Computed values

vdW-DF-cx run on Mg2PtGa in F-43m finished: average DOS within approximately ±0.2 eV of the Fermi level = 0.269 states/eV per atom, mean Fermi velocity ⟨vF⟩ = 10.03 10⁵ m/s
DFT (PBE) run on GeO2 (germanium(IV) oxide) in R32 finished: lowest zone-centre optic mode frequency (negative when imaginary) = -72.22 cm^-1, average high-frequency dielectric constant = 2.475, long-wavelength index of refraction (isotropic average) = 1.573, double refraction (ne − no) = 0.044; vs experimental value: GeO2 (P42/mnm): electronic permittivity 4.4 (along c); GeO2 (hexagonal, P3121): size of the birefringence 0.04; GeO2 (phase not stated): refractive index 2.016 (at 589 nm, cation coordination 6, mean if anisotropic)
PBE+U run on Cs3CrO3 in P2_13 finished: mean atomic volume = 29.1 Å3/atom
DFT (PBE) run on Nb2SiN in P4/mmm finished: average DOS within approximately ±0.2 eV of the Fermi level = 0.617 states/eV per atom, mean Fermi velocity ⟨vF⟩ = 5.453 10⁵ m/s, Voigt–Reuss–Hill shear modulus = 94.53 GPa, VRH Young's modulus = 243.8 GPa, second-order elastic constant C11 = 313.2 GPa, second-order elastic constant C12 = 187.7 GPa
MACE-MPA-0 (machine-learned potential) run on BiSbSe3, sheet, +2% biaxial strain in its plane finished: E_strain = 4.972 meV per atom, mean normal membrane stress (tension positive) = 1.295 N/m
DFT (PBEsol) run on Fe2PtCo9 in P4/mmm (remark: doubtful: it includes the strain energy of another functional's geometry) finished: formation energy from the elements = 0.03 eV atom⁻¹
DFT (PBE) run on TaMoTe4, two-dimensional (2D) nanosheet finished: average DOS within approximately ±0.2 eV of the Fermi level = 0.729 states/eV per atom, average in-plane Young's modulus Y2D = 60.63 N/m
GFN1-xTB (tight binding) run on 1T-titanium disulphide (remark: doubtful: it relaxed to a cell whose proportions differ from the given one's by over 8%) finished: lowest zone-centre optic mode frequency (negative when imaginary) = 224.1 cm^-1
PET-OMAD-S (machine-learned potential) run on RuW2NbO8 in Cmmm, +4.5% uniaxial strain along [001] finished: E_strain = 16.27 meV per atom, uniaxial stress (tension positive) = 10.16 GPa
PET-OMat-S (machine-learned potential) run on cubic indium monophosphide in F-43m, -3% uniaxial strain along [110], other dimensions held finished: lowest zone-centre optic mode frequency (negative when imaginary) = 292.8 cm^-1
DFT (PBE) run on IrAl5 in C2/m finished: mean atomic volume = 15.3 Å3/atom
r2SCAN meta-GGA run on Hf2PbC (hafnium lead carbide) in P6_3/mmc finished: mean atomic volume = 17.9 Å3/atom
DFT (PBE) run on Sc2InYN4 in Cmmm (remark: without LO-TO splitting) finished: highest optical phonon frequency at Γ = 606 cm^-1
PBE0@PBE run on SnI2 (stannous iodide), two-dimensional (2D) nanosheet, on the lattice of GeI2 finished: calculated direct band gap = 3.901 eV
GW (G₀W₀@LDA) run on RbNaHI in P4mm, -1% uniaxial strain along [001] finished: calculated direct band gap = 5.639 eV
PBE+D3(BJ) run on SnPtS4 in P-3m1, +2% biaxial strain in the (0001) plane finished: mean atomic volume = 20.3 Å3/atom
DFT (PBEsol) run on Pb2NbSnO6 in P4/mmm finished: lattice constant a = 4.077 angstrom, c = 8.145 angstrom, theoretical density = 8.857 g cm⁻³, average nearest-neighbor distance ⟨dNN⟩ = 2.182 angstrom
r2SCAN meta-GGA run on La3LuO6 in Cm finished: theoretical density = 7.354 g cm⁻³, average nearest-neighbor distance ⟨dNN⟩ = 2.311 angstrom, lattice constant a = 13.65 angstrom, unit-cell edge length b = 3.896 angstrom, c = 6.609 angstrom, angle between the a and c axes of the conventional cell = 118.0 °
DFT (PBE) run on LiInO2 (lithium indate) in P6_3/mmc finished: mean atomic volume = 13.9 Å3/atom
DFT (PBE) run on Co2Zn11 in I-43m (remark: doubtful) finished: average DOS within approximately ±0.4 eV of the Fermi level = 0.411 states/eV per atom
r2SCAN meta-GGA run on SiGe3 in P3m1, +1.5% biaxial strain in the (0001) plane, other dimensions held finished: E_strain = 6.158 meV per atom, average in-plane normal stress (+ tensile, − compressive) = 2.881 GPa
DFT (PBEsol) run on ZnSiO3 (zinc metasilicate) in R32 finished: mean atomic volume = 8.9 Å3/atom; vs experimental value: ZnSiO3 (C2/c): volume 11.05 Å³/atom (diffraction)
DFT (PBE) run on SnSe2 (stannic selenide), two-dimensional (2D) nanosheet, +3% biaxial strain in its plane finished: ionization potential (IP) = 6.28 eV
DFT (PBE) run on Fe3Nb3Si5Ge in Immm finished: formation energy from the elements = -0.54 eV atom⁻¹
Stillinger-Weber (force field) run on CdHgSeTe in I-4m2 finished: mean atomic volume = 30.8 Å3/atom
r²SCAN+rVV10 run on ThIrPb in P-62m finished: mean atomic volume = 23.3 Å3/atom
r2SCAN meta-GGA run on MnTiO3 (manganese metatitanate) in R3c, at 2.5 GPa (remark: doubtful) finished: hole effective mass (harmonic mean over directions) = 4.452 m_0
DFT (PBE) run on Fe2Co2N in P4/mmm, at 7.5 GPa finished: mean atomic volume = 10.2 Å3/atom
PET-OMat-S (machine-learned potential) run on CoPtAl in P3m1 finished: incompressibility = 163 GPa
PBE+D3(BJ) run on WMoS3Se in Cm, +6.75% shear strain between [001] and [010] (remark: without LO-TO splitting) finished: highest optical phonon frequency at Γ = 439 cm^-1
DFT (PBEsol) run on CaCu5-type YCu5 finished: lattice constant a = 4.965 angstrom, c = 4.013 angstrom, theoretical density = 7.883 g cm⁻³, average nearest-neighbor distance ⟨dNN⟩ = 2.533 angstrom; vs experimental value: a = 4.984, c = 4.117 Å (diffraction)
CHGNet 0.3.0 (machine-learned potential) run on Co6GeSi5 in Pmm2, -2.25% uniaxial strain along [001] (remark: doubtful: it relaxed to a cell whose proportions differ from the given one's by over 8%) finished: E_strain = 1.006 meV per atom, uniaxial stress (tension positive) = -1.448 GPa